Simulation summary

Crystal; Symmetry; Case; Functional; Volume [Å3/atom]; lab value
NaNO2; Amm2; -; HSEsol; 12.8; NaNO2 (Imm2): volume = 13.92 Å³/atom (diffraction)
Nb3WS8; C2/m; -; r2SCAN+D3(BJ); 18.8; -
La2PtAl3; R-3m; at 2 GPa; hybrid DFT (HSE06); 20.7; -
cadmium metastannate (CdSnO3); P2_1/m; under uniaxial strain of -1.5% in the [010] direction; MACE-MPA-0 (machine-learned potential); 15.5; -
CsLi2Bi; Pmmn; -; SevenNet-0 (machine-learned potential); 33.5; -
Mg2Zn2S3Se; Pm; -; AM05; 21.9; -
Zr2VC3; P4/mmm; -; DFT (PBEsol); 11.5; -
Ba2Cd2Au4ZnAg; C222; -; HISS; 25.2; -
Ta5Mo; P-3m1; -; hybrid DFT (HSE06); 17.6; -
ordered Sc0.4In0.2Al0.4N; C2/m; -; PET-OMat-S (machine-learned potential); 10.7; -
Ba2Sb; Fm-3m; -; DFT (r2SCAN); 46.8; -
ordered GaTe0.5S0.5; R3m; at 2 GPa; r2SCAN+rVV10; 24.5; -